When YSb (Fm-3m) is measured, the volume is 29.28 Å³/atom (diffraction). We ran r²SCAN+D3 on rock-salt YSb (Fm-3m) and found that its volume is 29.4 Å^3/atom. In experiments on Cs5P5Se12 (P-4), the volume is 33.46 Å³/atom (292 K, diffraction). We ran DFT (PBEsol) on Cs₅P₅Se₁₂ (P-4) and found that its volume is 32.7 Å^3/atom. We ran B3LYP on NaOsO3 (Pnma) and found that its volume is 11.1 Å^3/atom. In experiments on InCuTe2 (I-42d), the volume is 29.33 Å³/atom (diffraction). When chalcopyrite InCuTe₂ is calculated with SCAN, the volume is 29.8 Å^3/atom. In the lab, TaTl3S4 (I-43m) shows a volume of 28.20 Å³/atom (diffraction). We ran r²SCAN-L on TaTl₃S₄ (I-43m) and found that its volume is 29.3 Å^3/atom. In experiments on Zn3As2 (P42/nmc), the volume is 20.33 Å³/atom (diffraction). When Zn₃As₂ (P4₂/nmc) is calculated with PET-OMATPES (a learned potential that was trained on r²SCAN), at its own relaxed structure and not DFT's, the volume is 20.4 Å^3/atom. Experiment gives Ga2HgS4 (I-4) a volume of 22.21 Å³/atom (diffraction). When defect chalcopyrite Ga₂HgS₄ is calculated with DFT (PBE), the volume is 23.7 Å^3/atom. Experiment gives UO3 (Pm-3m) a volume of 18.06 Å³/atom (diffraction). When beta-UO3 (P21) is calculated with MACE-MPA-0 (a learned potential that was trained on PBE), at its own relaxed structure and not DFT's (remark: in space group P2_1/m), the volume is 15.9 Å^3/atom. When Fe2MnO4 (Fd-3m) is measured, the volume is 10.96 Å³/atom (diffraction). We ran r²SCAN+U on spinel Fe₂MnO₄ and found that its volume is 11.1 Å^3/atom. When C14 Laves phase Fe₂Nb (P6₃/mmc) is calculated with HSE06+D3, the volume is 13.7 Å^3/atom. When Cu2ZnSiS4 (Pmn21) is measured, the volume is 18.26 Å³/atom (296 K, diffraction). When Cu2ZnSiS4 (Pmn21) is calculated with PBE0, the volume is 18.3 Å^3/atom. Experiment gives TiF3 (R-3c) a volume of 14.53 Å³/atom (diffraction). When rhombohedral TiF₃ is calculated with r²SCAN+D4, the volume is 14.0 Å^3/atom. When AgLa (Pm-3m) is measured, the volume is 26.58 Å³/atom (diffraction). We ran r²SCAN+D4 on CsCl-type AgLa (Pm-3m) and found that its volume is 27.5 Å^3/atom. Experimentally, Ru2Ge3 (P-4c2) has a volume of 14.76 Å³/atom (diffraction). When Ru₂Ge₃ (P-4c2) is calculated with BLYP, the volume is 16.6 Å^3/atom. We ran r²SCANh on CaZn2N2 (P-3m1) and found that its volume is 12.2 Å^3/atom. Measurements on Mn3O4 (I41/amd) find a volume of 11.16 Å³/atom (diffraction). When Mn3O4 (I41/amd) is calculated with r²SCANh, the volume is 11.1 Å^3/atom.